Simulation summary

Formula	Space group	Case	Theory	Remark	Result	lab value
β-SbO2	C2/c	-	PW91	-	computed E_g 2.16 eV	SbO2 (Pna21): band gap = 3.26 eV (powder, UV-vis absorption at room temperature)
MnAl2O4 (manganese aluminate)	I41/amd, #141	Al-site Zn, substitution level 1/8	PBE	doubtful	total spin moment m_s of the cell 0.000 Bohr magnetons; largest atomic spin magnetic moment 3.754 Bohr magnetons	-
PdCo3Ni3AgIn4	Pm, #6	-	PBE	-	average distance from Ni to its 10 nearest neighbors 2.610 Å; average distance from Co to its 10 nearest neighbors 2.624 Å	-
Ti3CN2	C2/m, #12	neutral Ti vacancy (site 1 of 2), 30-atom cell, chemical potentials of the pure elements	PBE	doubtful: it includes the strain energy of another functional's geometry	energy of formation 4.60 eV	-
NiIrSi2	Pmn21, #31	(100)-oriented surface, thickness t = 3.4 Å	PBEsol	-	work function Φ 4.60 eV	-
AgInSe2	P4/nmm	-	PBEsol	without LO-TO splitting	highest-frequency Γ mode without LO–TO splitting 183 cm-1	AgInSe2 (I-42d): highest zone-centre phonon = 219 cm⁻¹ (single crystal, polarised far-infrared reflectivity at room temperature)
SnHfO3	R-3, #148	2D sheet, 1-layer-thick film	LDA	-	hole eff. mass (directional harmonic avg.) 1.536 m_0	-
HfTi2ZrO8	Amm2	-	PET-MAD-S 1.6 (machine-learned potential)	-	atomic volume 10.6 Å3/atom	-
ZnNi2O4	I41/a, #88	Zn-site Ga, substitution level 1/4	PBEsol	-	D(E) averaged from about 0.4 eV below to about 0.4 eV above E_F 0.509 states/eV per atom; spin polarisation of the electronic states near the Fermi level 85.73 %; total spin moment m_s of the cell 8.997 Bohr magnetons; largest atomic spin magnetic moment 0.860 Bohr magnetons	-
β1-NiZn	-	-	PBE	-	atomic volume 12.0 Å3/atom	volume = 12.19 Å³/atom (diffraction)
hcp Hf	P63/mmc	(11-20) surface, 8.0 Å film	optB88-vdW	-	work function Φ 2.81 eV	Hf (P63/mmc): work function = 3.9 eV (commercially pure, 0.2-3% Zr)
ScZn12	C2/m, #12	neutral H interstitial, Zn-rich environment, 26 atoms per supercell	PET-MAD-S 1.6 (machine-learned potential)	-	energy of formation 0.65 eV	-
GaAlO3	R3	-	SevenNet-0 (machine-learned potential)	-	ΔH_f -2.39 eV atom⁻¹	-
MnZn	Pm-3m, #221	(110)-oriented surface, thickness t = 6.2 Å	PBEsol	-	specific surface energy 1.85 J m⁻²	-
LiAgTaNbO6	R3	-	SevenNet-l3i5 (machine-learned potential)	-	shear modulus (VRH average) 34.61 GPa; E_VRH 92.07 GPa; elastic constant C11 153.8 GPa; elastic constant C12 59.46 GPa; elastic constant C13 54.84 GPa; elastic constant C33 166.7 GPa	-
AuIn4	C2/m	(100) surface, 9.2 Å film	PBEsol	-	average nearest-neighbor distance 2.854 Å; slab thickness d between the centres of the outermost atoms 8.078 Å; minimum interatomic distance 2.742 Å	-
Zr2NbC2N	P-3m1	(10-10) surface, 11.2 Å film	PBE	-	D(E) averaged from about 0.2 eV below to about 0.2 eV above E_F 0.376 states/eV per atom	-
ScCu2InO4	C2/m, #12	(010)-oriented surface, thickness t = 6.5 Å	HSEsol	-	computed minimum direct band gap 2.118 eV	-
EuAl2Ga2	I4/mmm, #139	-	r²SCAN	doubtful: it includes the strain energy of another functional's geometry	formation energy referenced to the I4/mmm phases of EuGa4 and EuAl4 -77.44 meV per atom	-
In2AsSb	Pmn21, #31	-	PET-OMat-S (machine-learned potential)	-	atomic volume 32.9 Å3/atom	-
Se3S5	I4/mmm, #139	-	PBE	-	ρ_calc 4.266 g/cm3; average nearest-neighbor distance 2.675 Å; unit-cell parameter a 7.567 Å; cell parameter along the c axis 5.401 Å; average distance from S to its 6 nearest neighbors 2.684 Å; average distance from Se to its 6 nearest neighbors 2.684 Å	-
GaAlP2	R3m, #160	(11-20)-oriented surface, thickness t = 11.6 Å	PBE	doubtful: it includes the strain energy of another functional's geometry	specific surface energy 0.84 J m⁻²	-
CuAg3SO	R3m, #160	-	PBE	-	atomic volume 20.6 Å3/atom	-
Ga2AlSb3	P3m1, #156	(11-20)-oriented surface, thickness t = 8.6 Å	LDA	-	VBM depth below vacuum 4.82 eV	-
zinc-blende SiGe	F-43m	neutral Ge vacancy, 54-atom cell, Ge-rich	r²SCAN	doubtful	energy of formation 3.43 eV	-
HgSnCO	R3m, #160	(11-20)-oriented surface, thickness t = 7.2 Å	PBE	-	electron affinity (EA) 4.67 eV	-
BiSbSe3	R3m, #160	2D sheet, 2-layer-thick film	PBE+D3(BJ)	-	average nearest-neighbor distance 2.862 Å; distance between the outermost atomic planes 16.43 Å; average layer-to-layer distance 9.476 Å	-
Ga5AlSb5P	Cm, #8	-	PET-MAD-S 1.6 (machine-learned potential)	-	atomic volume 27.4 Å3/atom	-
RbBiO2	C2/c, #15	-	r²SCAN+D3(BJ)	-	atomic volume 20.7 Å3/atom	-
SnSi2C3	Imm2, #44	neutral antisite C on the Si sublattice, 30-atom cell, chemical potentials of the pure elements	SevenNet-0 (machine-learned potential)	-	energy of formation 4.06 eV	-
WSiC2	P63mc, #186	(11-20)-oriented surface, thickness t = 7.7 Å	PBEsol	-	average nearest-neighbor distance 1.889 Å; slab thickness d between the centres of the outermost atoms 6.517 Å; minimum interatomic distance 1.791 Å	-
GeSiO4	Cmmm, #65	-	SCAN	doubtful: it includes the strain energy of another functional's geometry	ΔH_f -2.39 eV atom⁻¹	-